Calculated properties

## Ca3GeS4 in Fmm2
r2SCAN meta-GGA results
V/N: 23 Å³ per atom

## Hg10Zn6TcO18H in P1
HSE06 hybrid DFT results
theoretical energy gap: 0.0 eV

## Mn3Os2Si (manganese osmium silicide) in Immm, (100) surface
r2SCAN meta-GGA results
E_vac − E_F: 4.7 eV

## infinite-layer NiLaO2, (001) surface
RPBE results
E_ads of CO (RPBE): -0.74 eV

## YGaF6 (yttrium gallium fluoride) in R-3
r2SCAN meta-GGA results
density: 3.78 g/cc
energy relative to the most stable decomposition products: 39 meV atom⁻¹
crystal binding energy relative to isolated atoms: 5.18 eV/atom

## PdO2 (palladium oxide) in P63mc
r2SCAN meta-GGA results
theoretical energy gap: 1.3 eV

## RhIrSnTe (rhodium iridium tin telluride) in Pmn21
HSE06 hybrid DFT results
theoretical energy gap: 0.0 eV

## Pb2ThO4 in R-3m, element: O, temperature: 1200, vacancies: 2
PET-MAD corrected by r²SCAN, by classical dynamics results
base-10 logarithm of the oxygen tracer diffusivity D* (or its upper bound) at 1200 K and 2% vacancies on the O sublattice, by MD using a DFT-corrected machine-learning potential: -6.16 cm²/s
log₁₀ O-ion conductivity (or upper bound) at 1200 K with 2% O vacancies from MD with a DFT-corrected potential: -0.72 S/cm
activation energy for O diffusion with 2% O vacancies from MD with a DFT-corrected potential: 1.04 eV

## Tl2ThBr6 in C2/c
r²SCAN+rVV10 results
net spin moment: 0.0 μB/atom

## 1T-TiTe2
r²SCAN+rVV10 results
shear modulus of elasticity: 20 GPa
Young's modulus: 50 GPa

## Pb7MoS24 (lead molybdenum sulfide) in Pm
r²SCAN+rVV10 results
density: 4.82 g/cc
energy relative to the most stable decomposition products: 163 meV atom⁻¹
crystal binding energy relative to isolated atoms: 3.37 eV/atom

## Ce2TaC2 (cerium tantalum carbide) in Immm
r2SCAN meta-GGA results
ΔE_f: -0.4 eV/atom

## Re-Ir compound Re3Ir4 in P63/m
r2SCAN meta-GGA results
V/N: 14 Å³ per atom

## HfZr3O6 (hafnium zirconium oxide) in Cmm2
r2SCAN meta-GGA results
net spin moment: 0.0 μB/atom

## Nb-Ir-Ga compound NbIr3Ga2 in C2/m, (001) surface, slab: large
r2SCAN meta-GGA results
r2SCAN-calculated hydrogen adsorption energy ΔE_H: -0.24 eV

## CaCu5V2O12 (calcium copper vanadium oxide) in Pn-3
r2SCAN meta-GGA results
V/N: 10 Å³ per atom

## Ca3LaSb3 (calcium lanthanum antimonide) in R-3
HSE06 hybrid DFT results
theoretical minimum direct energy gap: 1.01 eV
theoretical E_g (with SOC): 0.68 eV

## Mn2InN (manganese indium nitride) in R-3m, point defect V_In^{0}
r2SCAN meta-GGA results
total magnetic moment difference (cell with one vacancy minus perfect cell): 0.44 μ_B

## monoclinic BiLaOS2
r²SCAN+D4 results
theoretical minimum direct energy gap: 1.05 eV
lab value: BiLaOS2 (tetragonal layered, CeOBiS2 type, P4/nmm): band gap = 1.0 eV (powder, diffuse reflectance)

## Al3GaAuCu3O8 in R-3m, point defect N_O
the study of a defect (r²SCAN, against HSE06's band edges) results
E_form (mid-gap Fermi level, growth conditions favoring the defect): 3.20 eV

## Ba15LaAcSn15O48 in P1, no spin
B3LYP results
ΔE_f: -2.3 eV/atom

## Fe-Rh-Ga compound Fe6Rh7Ga in R-3, point defect H_i
r2SCAN meta-GGA results
E_bind (single H interstitial): -0.60 eV
volume change on inserting one H atom: 3.2 Å^3
change in total magnetization of the cell upon insertion of one H atom: -0.82 μ_B
loss of net moment upon insertion of a single hydrogen atom: 0.82 μ_B

## InCd2HgAgTeS4 in C2221
r²SCAN+rVV10 results
V/N: 26 Å³ per atom

## ZnBeSe2 in Pmc21
r²SCAN+rVV10 results
ΔE_f: -0.9 eV/atom